Simulation summary

PET-OMat-S+D3(BJ) (machine-learned potential) predicts that GaAl7N8 in Cmmm has a volume per atom of 8.4 A^3/atom.
GW (G0W0@PBE) predicts that TiSiC2 in P3m1, no. 156 (uniaxially strained by -3% along [0001], zero transverse strain) has a calculated direct gap E_g,dir of 1.792 eV.
PBEsol predicts that Al6PAs2Sb3 in Pm has an enthalpy of formation of -0.26 eV per atom.
PET-OMAD-S (machine-learned potential) gives titanium platinum silicide (TiPtSi) in Pnma, no. 62 (-0.8% (001) biaxial strain) an energy relative to the unstrained structure of 1.886 meV per atom and an average of the two in-plane principal stresses (tension taken as positive) of -2.632 GPa.
PBEsol predicts that barium titanium tin oxide (Ba2TiSnO6) in P4/mmm, no. 123 has a unit cell dimension a of 5.732 Å, a unit cell dimension c of 4.073 Å, a volumetric mass density of 6.667 g/cm^3, a mean nearest-neighbour distance of 2.169 Å, a min. Ba–1NN distance of 2.866 Å and a longest Ba bond length in the first coordination shell of 2.874 Å.
PBEsol predicts that GeSi5C6 in P3m1 has a calculated direct gap E_g,dir of 2.999 eV.
Experiment gives ZnSe0.5Te0.5 (alloy, F-43m) a band gap of 2.3 eV. HSE06 gives Zn2SeTe in P3m1 a calculated direct gap E_g,dir of 1.283 eV.
r²SCAN gives tin lead germanide (SnPb6Ge7) in C2, no. 5 an electronic DOS in a window of about ±0.4 eV centered on the Fermi energy of 0.125 states/eV per atom.
Experiment gives CoSi2 (Fm-3m) a bulk modulus of 158 GPa (298 K, 660 Å film on Si(100), from fitted C11 and C12, Brillouin scattering). GFN1-xTB (tight binding) predicts that fluorite-type CoSi2 in Fm-3m has a compression modulus of 174 GPa.
PBEsol predicts that the Ag-Al compound Ag3Al5 in Amm2, no. 38 (+2.25% axial strain in the [001] direction) has a volume per atom of 16.3 A^3/atom.
PBE predicts that a two-dimensional (2D) nanosheet of tantalum tungsten sulfide (TaWS4) has an electronic DOS in a window of about ±0.2 eV centered on the Fermi energy of 0.404 states/eV per atom.
LDA predicts that CoNi2B3 in C2/m (remark: doubtful: it includes the strain energy of another functional's geometry) has an enthalpy of formation of -0.35 eV per atom.
WC predicts that SbFeO2F2 in C2/c has a max. atomic spin moment m_s of 3.881 μ_B.
LDA gives AlIn3PAs3 in R3m, no. 160 a calculated direct gap E_g,dir of 0.280 eV.
PBEsol gives gadolinium lanthanum gallium oxide (Gd3La3Ga2O10) in Fmm2, no. 42 a volume per atom of 14.6 A^3/atom.
In experiments on Sn (β (tetragonal), I41/amd), the Young's modulus is 44 GPa. In experiments on Sn (β, I41/amd), the shear modulus is 18.4 GPa (293 K). AM05 predicts that hexagonal diamond tin has a Voigt–Reuss–Hill shear modulus of 23.93 GPa, a Hill-averaged Young's modulus of 60.07 GPa, an elastic modulus C11 of 76.86 GPa, an elastic modulus C12 of 27.32 GPa, an elastic modulus C13 of 18.35 GPa and an elastic modulus C33 of 86.20 GPa.
PBE0@PBE predicts that SiC3 in R3m (-0.75% biaxial strain in the (0001) plane) has a calculated E_gap of 2.89 eV.
PBEsol gives vanadium tungsten nitride (VW2N3) in Amm2, no. 38 (applied [010]–[100] shear of +2.25%) a calculated E_gap of 0.00 eV.
PBE predicts that magnesium iron phosphide (MgFe6P4) in P-6m2, no. 187 has an enthalpy of formation of -0.55 eV per atom.
In the lab, SiO2 (P42/mnm) shows a volume of 7.75 Å³/atom (diffraction). PBE+D3 gives stishovite (silica) a volume per atom of 8.0 A^3/atom.
PBEsol predicts that barium hafnium titanium oxide (BaHfTi2O7) in Imma, no. 74 (at 8 GPa) has an effective mass of electrons of 0.93 mₑ.
PBEsol predicts that Si5C3Ge2 in I-4m2 (+2.4% uniaxial strain along [001]) has a unit cell dimension a of 3.279 Å, a unit cell dimension c of 25.76 Å, a volumetric mass density of 3.857 g/cm^3, a mean nearest-neighbour distance of 2.015 Å, a min. C–1NN distance of 1.925 Å and a longest C bond length in the first coordination shell of 1.949 Å.
rev-vdW-DF2 predicts that As2CoAlO6 in Pmm2, no. 25 has a calculated E_gap of 0.36 eV.
LDA predicts that sodium niobate in R3c, no. 161 (remark: doubtful) has a mean nearest-neighbour distance of 1.979 Å.